BiAs3O6 (P21), As-site Ge (Ge_As) / derived from HSE06, and from the study of a defect (r²SCAN+rVV10, against HSE06's band edges) / depth of the dopant acceptor level from the nearest band edge: 1.86 eV
LaTiSbO6 (P312) / HSE06 hybrid DFT / total magnetic moment per atom: 0.00 μ_B/atom
Ca3Ti5O12 (R-3c) / r²SCAN+U (remark: the magnetic order is undecided) / total magnetic moment per atom: 0.00 μ_B/atom
Hf3Au2B4 (P-3m1), (0001) surface, sites: 1 / RPA, on RPBE's structures / RPA adsorption energy of H: 0.25 eV
K8Sc9Zr18O18N18(0001) surface (P3m1) / the study of adsorption in HSE06 (starting from r²SCAN's structures) / HSE06 adsorption energy of CO: -0.15 eV
Na2Ca2MgCo2Si2 (I4mm) / r²SCAN+rVV10 / elastic shear modulus: 21 GPa / Young modulus: 49 GPa
Li2ScO2F (P-3m1) / HSE06 hybrid DFT / calculated Eg: 5.99 eV
InGa7N8 (Cm) / r²SCAN+rVV10 / formation energy per atom: -0.60 eV per atom
Sr2Nb2O7 (P41212) / r²SCAN+rVV10 / signed distance to the hull of all other phases (positive above): 75 meV/atom
EuTa7O19 (P-6c2) / r2SCAN meta-GGA / volume per atom: 12.4 Å³ per atom
MgZnBe3Se3S2 (Cmc21) / r²SCAN+rVV10 / calculated Eg: 3.28 eV
DyH2Cl (P-3m1) / r²SCAN+rVV10 / density: 5.81 g/cm³
PtSbSe (P213) / r2SCAN meta-GGA / volume per atom: 21.8 Å³ per atom
K3AuO2(112) surface (Ibam) / r2SCAN meta-GGA / specific surface energy: 0.31 J m⁻²
Li3Ba3Sm2ScO9 (C2/c) / r²SCAN+rVV10 / volume per atom: 14.4 Å³ per atom
HfGeTe4 (Cmc21) / r²SCAN+rVV10 / volume per atom: 29.7 Å³ per atom [lab value: volume 29.03 Å³/atom (290 K, diffraction)]
K2NbF7 (P21/c) / r2SCAN meta-GGA / elastic shear modulus: 14 GPa / Young modulus: 35 GPa
RaPt2(0001) surface (P6/mmm) / r²SCAN+rVV10 / specific surface energy: 1.14 J m⁻²
Sr2AlPN4 (I-4) / r²SCAN+U, at the ground state's structure / Ce(III) 5d level depth below EC (est.): 1.48 eV
Ca8MgCd3As4Te6 (Pm) / r²SCAN+rVV10 / formation energy per atom: -1.43 eV per atom
Sc7PbB12Bi (P3m1) / r²SCAN+rVV10 / volume per atom: 12.4 Å³ per atom
GaTi2GeTe2 (P-4m2) / r2SCAN meta-GGA / elastic shear modulus: 62 GPa / Young modulus: 149 GPa
SrCu2(BO3)2 (I-42m) / r2SCAN meta-GGA / weighted surface energy of the Wulff shape: 0.57 J m⁻² / relative area of the most exposed facet family in the Wulff construction: 92 % / flatness of the Wulff construction: 1.92 / elongation of the equilibrium crystal habit: 1 / sphericity (Wulff construction): 0.79 / E_form (5 nm NP): -2.039 eV per atom
CsV2Sb2 (C2/m) / r2SCAN meta-GGA / volume per atom: 36.7 Å³ per atom